Computed values

Mg$_{2}$LaAs$_{2}$ (space group P$\bar{3}$m1) was studied in r2SCAN+SOC (remark: doubtful: it includes the strain energy of another functional's geometry), where its ΔE$_{f}$ equals -1.13 eV per atom.
Within SevenNet-l3i5 (machine-learned potential), MoIr$_{2}$ (space group I4$_{1}$/amd) is found to have a ΔE$_{f}$ of -0.26 eV per atom.
V$_{3}$Cr$_{5}$ (space group Im$\bar{3}$m) was studied in MACE-MPA-0 (machine-learned potential), where its ΔE$_{f}$ equals -0.05 eV per atom.
Within DFT (LDA), Pt4AuCu (space group P4/mmm) (remark: doubtful: it includes the strain energy of another functional's geometry) is found to have a ΔE$_{f}$ of 0.03 eV per atom.
HfTi$_{3}$As$_{2}$P$_{2}$ (space group P3m1) was studied in r2SCAN+rVV10+SOC (remark: doubtful: it includes the strain energy of another functional's geometry), where its ΔE$_{f}$ equals -1.29 eV per atom.
Within DFT-HSE06, ScNi (space group Pm-3m) (remark: doubtful: it includes the strain energy of another functional's geometry) is found to have a ΔE$_{f}$ of -0.50 eV per atom. As measured, it has a formation enthalpy of -0.4633 eV/atom (powder, direct synthesis calorimetry).
Within PET-MAD-S 1.6 (machine-learned potential), ordered AgCuAl0.5In0.5GaSe2Te2 (space group C2) is found to have a ΔE$_{f}$ of -0.46 eV per atom.
Within PET-MAD-S 1.6 (machine-learned potential), Cs$_{2}$AgGaCl$_{6}$ (space group Fm$\bar{3}$m) is found to have a ΔE$_{f}$ of -1.64 eV per atom.
Pt$_{2}$Ni$_{5}$Ga$_{2}$ (space group C2/m) was studied in WC (remark: doubtful: it includes the strain energy of another functional's geometry), where its ΔE$_{f}$ equals -0.28 eV per atom.
A two-dimensional crystal of SnGeSe$_{2}$ (space group P2$_{1}$/m) (1 monolayer) was studied in DFT-r2SCAN (remark: doubtful: it includes the strain energy of another functional's geometry), where its ΔE$_{f}$ equals -0.25 eV per atom.
Within DFT-PBEsol, Cd4Zn2S3Te3 (space group Cm) is found to have a ΔE$_{f}$ of -0.46 eV per atom.
Within SCAN, In4Al2AsSb5 (space group C2) (remark: doubtful: it includes the strain energy of another functional's geometry) is found to have a ΔE$_{f}$ of -0.22 eV per atom.
Within DFT-r2SCAN, Rb$_{2}$CuAgZn$_{2}$S$_{4}$ (space group C2/m) is found to have a ΔE$_{f}$ of -0.91 eV per atom.
Within DFT-PBEsol, Hf$_{2}$FeCu (space group Fm$\bar{3}$m) is found to have a ΔE$_{f}$ of -0.21 eV per atom.
Within SOGGA, Ba2CaAu (space group R3m) (remark: doubtful: it includes the strain energy of another functional's geometry) is found to have a ΔE$_{f}$ of -0.26 eV per atom.
LaPdGa (space group P$\bar{6}$2m) was studied in DFT-r2SCAN, where its ΔE$_{f}$ equals -0.88 eV per atom.
Within N12, ZrTi2MoZn2 (space group Cmmm) is found to have a ΔE$_{f}$ of -0.15 eV per atom.
TiVO$_{4}$ (space group C2/m) was studied in AM05 (remark: doubtful: it includes the strain energy of another functional's geometry), where its ΔE$_{f}$ equals -2.76 eV per atom.
Within SCAN+rVV10, Hf$_{4}$S$_{5}$SeTe$_{2}$ (space group Pm) (remark: doubtful: it includes the strain energy of another functional's geometry) is found to have a ΔE$_{f}$ of -1.53 eV per atom.
SrCo$_{2}$Ga$_{2}$ (space group I4/mmm) was studied in DFT (LDA) (remark: doubtful: it includes the strain energy of another functional's geometry), where its ΔE$_{f}$ equals -0.24 eV per atom.
Rb$_{2}$TeBr$_{4}$I$_{2}$ (space group I4/m) was studied in LAK (remark: doubtful: it includes the strain energy of another functional's geometry), where its ΔE$_{f}$ equals -1.25 eV per atom.
Within vdW-DF2, Hf$_{2}$Nb$_{2}$Zn (space group I4/mmm) (remark: doubtful: it includes the strain energy of another functional's geometry) is found to have a ΔE$_{f}$ of -0.09 eV per atom.
Within DFT-r2SCAN, Ag$_{4}$C$_{4}$N$_{4}$Te$_{3}$S (space group Pm) is found to have a ΔE$_{f}$ of 0.30 eV per atom.
Within PET-OMAD-S (machine-learned potential), Ag$_{2}$HgGeSe$_{2}$Te$_{2}$ (space group Fmm2) is found to have a ΔE$_{f}$ of -0.10 eV per atom.
GeTe$_{2}$ (space group P4$_{1}$2$_{1}$2) was studied in AM05, where its ΔE$_{f}$ equals 0.06 eV per atom.
Within DFT (LDA), BeCdHgS$_{3}$ (space group P3m1) (remark: doubtful: it includes the strain energy of another functional's geometry) is found to have a ΔE$_{f}$ of -0.56 eV per atom.
Ti$_{2}$Co$_{2}$Cu (space group P4/mbm) was studied in DFT-HSE06, where its ΔE$_{f}$ equals -0.03 eV per atom.
Within DFT-r2SCAN, Ti5Ru4Pd (space group P4/mmm) is found to have a ΔE$_{f}$ of -0.76 eV per atom.
Within r2SCAN+rVV10, Pt$_{3}$NiAl$_{4}$ (space group P4/mmm) (remark: doubtful: it includes the strain energy of another functional's geometry) is found to have a ΔE$_{f}$ of -0.91 eV per atom.
Ag$_{6}$SiSO$_{8}$ (space group I4$_{1}$/amd) was studied in DFT-HSE06 (remark: doubtful: it includes the strain energy of another functional's geometry), where its ΔE$_{f}$ equals -0.98 eV per atom.
high-temperature La$_{2}$WO$_{6}$ was studied in DFT-HSE06, where its ΔE$_{f}$ equals -3.10 eV per atom. Experimentally, La2WO6 (phase not stated) has a formation enthalpy of -2807 kJ/mol, or -3.233 eV/atom.
Mg$_{4}$Pd$_{3}$In (space group P4/mmm) was studied in DFT-PBEsol, where its ΔE$_{f}$ equals -0.55 eV per atom.